With PBEsol, we obtain for monoclinic As2SeOBr2 (Pm) (remark: doubtful: it includes the strain energy of another functional's geometry) an E_form of -0.55 eV atom⁻¹.

Calculations on Ru2Co3Si10 (R-3m) (at 2.5 GPa) with PET-OMat-S (machine-learned potential) yield an average volume per atom of 13.6 Å3/atom.

Calculations on monoclinic SnCd2S3 (C2/m) (C2/m configuration) with PBEsol yield an E_form of -0.53 eV atom⁻¹.

With PET-MAD-S 1.6 (machine-learned potential), we obtain for monoclinic MoSr3S6 (P2_1/c) a B_0 of 53 GPa.

With PBEsol, we obtain for a two-dimensional (2D) nanosheet of MoSnS4 (ε_biax = +0.8% in plane) (remark: doubtful: the gap is so narrow that the bands may be crossed or inverted) a calculated smallest direct gap of 0.284 eV.

Calculations on WHf2S4Se2 (P3m1) with rev-vdW-DF2 yield a DOS within ~0.2 eV of E_F of 0.218 states/eV per atom.

Calculations on trigonal InCu2AgPd2 (P3m1) with r2SCAN (remark: doubtful: it includes the strain energy of another functional's geometry) yield an E_form of -0.17 eV atom⁻¹.

Calculations on monoclinic CCl3F3Si (C2/m) with r2SCAN+D3(BJ) yield an average volume per atom of 20.7 Å3/atom. Measurements on it find a volume of 21.24 Å³/atom (diffraction).

With r2SCAN, we obtain for rhombohedral TaInFe2O6 (R3) (remark: doubtful: the run may have ended in a false, metastable or unconverged electronic or spin state) a DOS within ~0.2 eV of E_F of 0.974 states/eV per atom and a spin polarisation in the vicinity of the Fermi level of 2.19 %.

With r2SCAN, we obtain for BaCdCu2P2 (P-3m1) a density of 6.243 g cm⁻³, an average distance from each atom to its closest neighbor of 2.596 Å and an a-axis lattice constant of 4.096 Å.

Calculations on orthorhombic BAl3P2As2 (Cmm2) with r2SCAN yield an a-axis lattice constant of 7.548 Å, a lattice parameter b of 7.602 Å, a c lattice constant of 5.359 Å, a density of 3.279 g cm⁻³ and an average distance from each atom to its closest neighbor of 2.205 Å.

Calculations on trigonal Bi2TiHf3As2 (P3m1) with r2SCAN yield a B_0 of 110 GPa.